| Formula | Space group | System | Method | Remark | Result | experiment |
|---|---|---|---|---|---|---|
| PtNiGe2 | Pmn21 | - | DFT-PBEsol | - | formation energy -0.43 eV atom⁻¹ | - |
| TaMo | Cmmm | (010) surface, 11.6-Å-thick slab | DFT-PBEsol | doubtful: it includes the strain energy of another functional's geometry | specific surface energy 2.81 J/m^2 | - |
| YSc2N3 | Immm | - | DFT-PBE | - | formation energy -1.81 eV atom⁻¹ | - |
| Cd2ZnTe3 | I-4m2 | (100) surface, 6.9-Å-thick slab | PBE+D3 | doubtful: it includes the strain energy of another functional's geometry | specific surface energy 0.41 J/m^2 | - |
| dhcp Al | - | (10-10) surface, 12.4-Å-thick slab | DFT (LDA) | - | work function Φ 3.99 eV | Al (Fm-3m): work function 4.1 eV (typical value) |
| In2AlPAs2 | Cm | neutral As-on-Al antisite, calculated in a cell of 30 atoms | r2SCAN+rVV10 | - | theoretical largest eigenvalue gap in the neighborhood of the Fermi level 0.862 eV; theoretical HOMO-LUMO energy gap ΔEHL 0.862 eV | - |
| CuPt-ordered GaAs0.5Sb0.5 | - | (11-20) surface, 6.3-Å-thick slab | DFT-PBEsol | - | specific surface energy 0.60 J/m^2 | - |
| tetragonal SnF2 | - | (101) surface, 8.6-Å-thick slab | DFT-HSE06 | - | theoretical band gap 4.39 eV | - |
| MoGe | P6/mmm | (10-10) surface, 10.9-Å-thick slab | PET-MAD-S 1.6 (machine-learned potential) | - | specific surface energy 2.23 J/m^2 | - |
| Na2Cu2TeO6 | C2/m | neutral Te-on-Cu antisite, calculated in a cell of 33 atoms | PBE0+D3(BJ)-ATM | - | theoretical HOMO-LUMO energy gap ΔEHL 0.000 eV; net μ_spin per cell 1 μ_B; maximum atom-resolved spin moment 0.738 μ_B | - |
| InAu2Bi | P-6m2 | (11-20) surface, 4.4-Å-thick slab | DFT-PBEsol | doubtful | density of states N(E) averaged over approximately EF ± 0.2 eV 0.691 states/eV per atom | - |
| SnPtTe4 | P2/m | In-for-Sn substitution, 1/4 substitution | PBE+D3(BJ) | - | density of states N(E) averaged over approximately EF ± 0.4 eV 0.381 states/eV per atom | - |
| wurtzite AgBr | P63mc | (11-20) surface, 8.7-Å-thick slab | PBE0+D3(BJ) | - | theoretical band gap 3.63 eV | bulk AgBr (Fm-3m): band gap 2.5 eV (powder, UV-vis diffuse reflectance) |
| SnGe2SSe2 | P3m1 | neutral Sn-on-Ge antisite (next to 3 S and 3 Se), 24-atom host supercell, chemical potentials taken from the elemental phases | DFT-PBEsol | - | ΔEf -0.31 eV | - |
| In | Im-3m | Zn substituting for In, 1 in 32 | DFT-PBE | - | a 3.796 Å; ⟨d⟩ from the doped site to its 8 NNs 3.107 Å; relative change in volume per atom -1.258 % | - |
| BiSb3Te6 | Pm | - | MACE-MPA-0+D3(BJ) (machine-learned potential) | - | modulus of rigidity (Hill average) 17.67 GPa; Young's modulus (Voigt–Reuss–Hill average) 45.82 GPa; Hill-averaged Poisson ratio 0.297 | Bi0.5Sb1.5Te3 (alloy, R-3m): shear modulus 21.1 GPa (initial sample before powdering, 4 mass% excess Te, ultrasonic), Young's modulus 54.5 GPa (initial sample before powdering, 4 mass% excess Te, ultrasonic), Poisson's ratio 0.36 (polycrystal, zone melted, normal to growth direction) |
| t-ZrO2 | - | (100) surface, 5.4-Å-thick slab | HSE06@PBE | - | theoretical direct gap Eg,dir 4.511 eV | ZrO2 (tetragonal, P42/nmc): smallest direct gap 5.87 eV (film, nanostructure, 5 nm layers in Al2O3 nanolaminate, Al2O3 absorption subtracted, optical transmission and reflection) |
| KMgAs | P63mc | (11-20) surface, 4.5-Å-thick slab | DFT-PBEsol | - | E_vac − E_VBM 3.00 eV | - |
| In2ScAlN4 | P2/m | - | DFT-PBE | doubtful | average electronic part of the relative permittivity 9.005; static refractive index n(0) averaged over directions 3.001 | - |
| TlGaSSe | - | As-for-S substitution in a sheet, with 25% arsenic | rVV10 | - | theoretical largest eigenvalue gap in the neighborhood of the Fermi level 0.657 eV; theoretical HOMO-LUMO energy gap ΔEHL 0.000 eV | - |
| ordered Cd0.2Zn0.8Se | R3m | (11-20) surface, 6.2-Å-thick slab | PET-OMat-S (machine-learned potential) | - | specific surface energy 0.30 J/m^2 | - |
| YSc2In3N6 | C2/m | (100) surface, 7.0-Å-thick slab | SevenNet-l3i5+D3(BJ) (machine-learned potential) | - | specific surface energy 1.35 J/m^2 | - |
| Hf2ZrS3Se3 | - | neutral S-on-Se antisite (next to 1 Hf and 2 Zr) in a sheet, calculated in a cell of 27 atoms | DFT-PBE | - | E_vac − E_VBM 5.86 eV | - |
| Bi2OSe2 | P4/nmm | (100) surface, 8.1-Å-thick slab | DFT-PBE | - | EA 4.40 eV | - |
| Al4CoRu3 | Im-3m | - | DFT-r2SCAN | - | theoretical band gap 0.00 eV | - |
| Na3BN2 | P21/c | neutral Na vacancy defect (11-fold site), calculated in a cell of 24 atoms | DFT-PBE | - | maximum atom-resolved spin moment 0.106 μ_B | - |
| BaSnF4 | P4/nmm | 2D form, 1-layer slab | PBE+D3(BJ) | - | hole effective mass (harmonic mean over directions) 1.770 mₑ | - |
| HfSn2Se6 | C2/m | neutral Se interstitial, 27-atom host supercell, chemical potentials taken from the elemental phases | DFT-r2SCAN | doubtful: it includes the strain energy of another functional's geometry | ΔEf 1.57 eV | - |
| WMo2 | P-3m1 | (10-10) surface, 3.8 Å film | MACE-MPA-0 (machine-learned potential) | - | specific surface energy 2.93 J/m^2 | - |
| hexagonal WN | P-6m2 | Ta-for-W substitution, 1/18 substitution | LAK | - | density of states N(E) averaged over approximately EF ± 0.4 eV 0.501 states/eV per atom | - |
| orthorhombic NiGe | - | (010) surface, 3.5-Å-thick slab | DFT-PBE | - | ⟨dNN⟩ 2.389 Å; distance between the top and bottom atomic planes of the slab 2.650 Å; separation of the closest pair of atoms 2.389 Å | - |
| CoPt2Ni | Pmmm | (110) surface, 8.7-Å-thick slab | DFT-PBE | - | density of states N(E) averaged over approximately EF ± 0.2 eV 1.239 states/eV per atom; spin polarization near EF -63.55 %; maximum atom-resolved spin moment 2.088 μ_B | - |